Calculated properties

K3AlSe3 (space group No. 14) by r2SCAN+rVV10 → atomic volume 30.2 Å³/atom
La2GaGe3 (space group No. 25) by r2SCAN → atomic volume 23.8 Å³/atom
CsCu2NiCl8 (space group No. 147) by r2SCAN+U+rVV10 → atomic volume 24.0 Å³/atom
La3CoIn (space group No. 12) by r2SCAN → atomic volume 30.1 Å³/atom
Cu5ZnP (space group No. 123) by r2SCAN → atomic volume 12.6 Å³/atom
Ag3In (space group No. 139) by r2SCAN → atomic volume 18.3 Å³/atom; vs experiment: Ag3In (Pm-3m): volume = 17.79 Å³/atom (diffraction)
Cs3UI2Cl6 (space group No. 12) by r2SCAN+U → atomic volume 43.9 Å³/atom
CoNi15Zn4 (space group No. 123) by r2SCAN → atomic volume 10.9 Å³/atom
C18H30Br2N6O8 (space group No. 2) by r2SCAN+rVV10 → atomic volume 8.9 Å³/atom
Sc6FeSb2 (space group No. 189) by r2SCAN → atomic volume 22.2 Å³/atom; vs experiment: volume = 21.81 Å³/atom (diffraction)
Pd5GaTe (space group P4/mmm) by r2SCAN → atomic volume 16.8 Å³/atom
Cs2BaHgBr6 (space group P21/c) by r2SCAN+rVV10 → atomic volume 38.9 Å³/atom